| compound | space group | experiment | theory | remark | result |
|---|---|---|---|---|---|
| BiTeCl (bismuth tellurium chloride) | P63mc | a = 4.245, c = 12.399 Å (hexagonal layered low-pressure phase, single crystal, single-crystal XRD) | revPBE | it relaxed far from the starting structure | lattice constant a 4.352 Å; lattice constant c 16.684 Å |
| CaTi2O4-type magnesium chromite | - | a = 2.851, b = 9.489, c = 9.679 Å (powder, X-ray diffraction, on the paper's own axes) | BEEF-vdW | - | lattice constant a 2.877 Å; lattice constant b 9.606 Å; lattice constant c 9.795 Å |
| tetragonal thallium indium selenide | I4/mcm | a = 8.064, c = 6.833 Å (diffraction) | r2SCAN | - | lattice constant a 8.176 Å; lattice constant c 6.903 Å |
| pyrite-type cobalt diselenide | - | a = 5.85 Å (C2 (pyrite type)) | optB86b-vdW | - | lattice constant a 5.802 Å |
| full-Heusler LiPd2Ge | - | a = 6.008 Å (Heusler L21, 300 K, powder XRD) | BEEF-vdW | - | lattice constant a 6.126 Å |
| CsErZnSe3 | Cmcm | a = 4.117, b = 15.816, c = 10.857 Å (153 K, diffraction, on the paper's own axes) | PBEsol | - | lattice constant a 4.075 Å; lattice constant b 15.792 Å; lattice constant c 10.725 Å |
| Ba2YInTe5 | Cmc21 | a = 4.514, b = 20.087, c = 14.093 Å (153 K, X-ray diffraction, on the paper's own axes) | vdW-DF-cx | - | lattice constant a 4.522 Å; lattice constant b 19.973 Å; lattice constant c 14.010 Å |
| In6S7 | P21/m | a = 9.09, b = 3.887 Å (crystal structure determination, on the paper's own axes) | optB86b-vdW | - | lattice constant a 9.144 Å; lattice constant b 3.907 Å; lattice constant c 17.206 Å; cell angle β 101.78 degrees |
| Co2FeSi | Fm-3m | a = 5.636 Å | r2SCAN+rVV10 | - | lattice constant a 5.586 Å |
| tetragonal zircon bismuth vanadium tetraoxide | I41/amd | a = 7.303 Å (dreyerite, zircon type, single crystal, X-ray diffraction) | r2SCANh | - | lattice constant a 7.285 Å; lattice constant c 6.423 Å |
| demicheleite-(I) (bismuth thioiodide) | Pnma | a = 8.513, b = 4.176, c = 10.262 Å (powder X-ray diffraction, on the paper's own axes) | LDA | - | lattice constant a 8.312 Å; lattice constant b 4.108 Å; lattice constant c 10.013 Å |
| huntite-type gadolinium ferroborate | - | a = 9.52, c = 7.544 Å (trigonal huntite type, single crystal, 293 K, hexagonal setting, single-crystal X-ray diffraction) | BLYP | - | lattice constant a 9.703 Å; lattice constant c 7.800 Å |
| C15 TmPt2 | - | a = 7.556 Å (diffraction) | PBEsol | - | lattice constant a 7.542 Å |
| orthorhombic nickel monosilicide | Pnma | a = 5.186, b = 3.331 Å (orthorhombic Pnma, Pnma setting, powder XRD, on the paper's own axes) | PBE+D3 | - | lattice constant a 5.104 Å; lattice constant b 3.349 Å; lattice constant c 5.522 Å |
| ReB4 (rhenium tetraboride) | P63/mmc | a = 2.93, c = 10.815 Å (hexagonal, puckered boron layers linked by B2 dumbbells, 300 K, synchrotron powder XRD) | HSE06+D3 | - | lattice constant a 2.885 Å; lattice constant c 10.713 Å |
| monoclinic TlGaSe2 | C2/c | a = 10.772, b = 10.771, c = 15.636 Å (monoclinic layered, literature crystal structure, on the paper's own axes) | rev-vdW-DF2 | it relaxed far from the starting structure | lattice constant a 10.837 Å; lattice constant b 10.844 Å; lattice constant c 15.761 Å; cell angle β 102.01 degrees |
| CsNO3 | P31 | a = 10.902, c = 7.74 Å (diffraction) | r2SCAN | - | lattice constant a 10.886 Å; lattice constant c 7.702 Å |
| B2 YAu | Pm-3m | a = 3.559 Å (CsCl type, 298 K) | r2SCANh | - | lattice constant a 3.583 Å |
| BaZnOS (barium zinc oxysulfide) | Cmcm | a = 3.962, b = 12.854, c = 6.117 Å (240 K, diffraction, on the paper's own axes) | r2SCAN+D3 | - | lattice constant a 3.936 Å; lattice constant b 12.815 Å; lattice constant c 6.091 Å |
| Ba2ZrS4 | I4/mmm | a = 4.854, c = 15.911 Å (single crystal, 100 K, single-crystal X-ray diffraction) | rVV10 | - | lattice constant a 4.996 Å; lattice constant c 15.870 Å |
| bcc elemental sodium | - | a = 4.225 Å | SCAN | - | lattice constant a 4.197 Å |
| Ti4Ni2O | Fd-3m | a = 11.328 Å (diffraction) | AM05 | - | lattice constant a 11.176 Å |
| δ-caesium lead triiodide | Pnma | a = 10.45, b = 4.796, c = 17.76 Å (single crystal, 295 K, single-crystal X-ray diffraction, on the paper's own axes) | revPBE | - | lattice constant a 11.529 Å; lattice constant b 4.989 Å; lattice constant c 18.638 Å |
| RhGa3 | P42/mnm | a = 6.481, c = 6.527 Å (powder XRD) | PBEsol | - | lattice constant a 6.468 Å; lattice constant c 6.545 Å |
| Nb5Ge3 | I4/mcm | a = 10.14, c = 5.15 Å (W5Si3 type, phase composition given as NbGe0.54) | LAK | - | lattice constant a 10.310 Å; lattice constant c 5.197 Å |
| K2Mn(SO4)2·2H2O | P-1 | - | PBEsol | - | lattice constant a 6.514 Å; lattice constant c 10.686 Å; cell angle α 72.42 degrees; cell angle β 74.09 degrees |
| Heusler Pd2TiSn | Fm-3m | a = 6.335 Å (cubic MnCu2Al-type full Heusler, 300 K, powder XRD) | revPBE | - | lattice constant a 6.507 Å |
| forsterite (dimagnesium silicate) | Pnma | a = 10.194 Å (single crystal, 296 K, back-reflection Weissenberg X-ray, on the paper's own axes) | vdW-DF2 | - | lattice constant a 10.389 Å; lattice constant b 6.083 Å; lattice constant c 4.840 Å |
| double perovskite barium magnesium tungstate | - | a = 8.098 Å | PBE0 | - | lattice constant a 8.099 Å |
| K3Ta2AsS11 | Cc | - | SCAN | - | lattice constant a 14.381 Å; lattice constant b 12.591 Å; lattice constant c 9.554 Å; cell angle β 99.90 degrees |
| RbClO3 (rubidium chlorate) | R3m | a = 6.092, c = 8.173 Å (KBrO3 type) | HSE06 | - | lattice constant a 6.033 Å; lattice constant c 9.057 Å |
| Re3B | Cmcm | a = 2.89, b = 9.313, c = 7.258 Å (diffraction, on the paper's own axes) | rev-vdW-DF2 | - | lattice constant a 2.896 Å; lattice constant b 9.379 Å; lattice constant c 7.311 Å |